First-principles data

Compound; Symmetry; Method; Result; experiment
Al2As3Ga2Sb; Fmm2; HSE06; "computed min. direct gap 1.49 eV; bandgap calculated with spin–orbit coupling (SOC) 1.22 eV"; -
F6HN; R3m; HSE06; computed min. direct gap 5.97 eV; -
AsNaTe2; R-3m; r2SCAN+rVV10; computed min. direct gap 1.30 eV; -
ThTe2I2; P-1; HSE06; computed min. direct gap 1.94 eV; -
SbSiTe3; R-3; HSE06; computed min. direct gap 0.92 eV; band gap = 0.6 eV (powder, optical absorption edge)
As2CrRu2Ti; R3m; HSE06; computed min. direct gap 1.29 eV; -
AgBaCu3S3; Cmcm; HSE06; computed min. direct gap 1.73 eV; -
CI2Y2; P-3m1; HSE06+D3; "computed min. direct gap 1.55 eV; density ρ 5.76 g/cm³; energy above the convex hull of competing phases -18 meV per atom"; -
Tl2AsF5; Fmm2; HSE06; computed min. direct gap 4.62 eV; -
FMoO3Rb; P21/m; HSE06; computed min. direct gap 4.77 eV; -
NaWO3(OH)·H2O; P21; HSE06; computed min. direct gap 3.53 eV; -
CuNa2NbS4; P-42m; HSE06; computed min. direct gap 3.19 eV; -
ClCu; Fm-3m; HSE06; computed min. direct gap 4.23 eV; ClCu (γ, F-43m): band gap = 3.39 eV
Ba2Cl6Ra; P-62m; HSE06; computed min. direct gap 5.88 eV; -
H2NO3RbS; Pbca; HSE06; computed min. direct gap 7.26 eV; -
Hg6K2S7; P-421m; HSE06; computed min. direct gap 1.51 eV; band gap = 1.51 eV
GeI2SnTe; P3m1; HSE06; computed min. direct gap 1.33 eV; -
HfZrO4; I-4m2; r2SCAN; computed min. direct gap 4.85 eV; -
Ba2Cl6Pb; Fmm2; HSE06; "computed min. direct gap 4.77 eV; bandgap calculated with spin–orbit coupling (SOC) 3.97 eV"; -
Cs2LiAlF6; Fm-3m; r2SCAN; computed min. direct gap 8.25 eV; -
demicheleite-(Cl) (BiClS); -; HSE06; computed min. direct gap 2.64 eV; band gap = 1.89 eV (experimental value quoted from Springer Materials)
BaO8P2Sn; R-3; HSE06; computed min. direct gap 6.13 eV; BaO8P2Sn (C2/m): optical gap = 3.65 eV (UV absorption edge, UV-Vis absorption)
IO3; R-3; r2SCAN; computed min. direct gap 1.53 eV; -
BiInO4; Cmmm; HSE06; computed min. direct gap 0.73 eV; -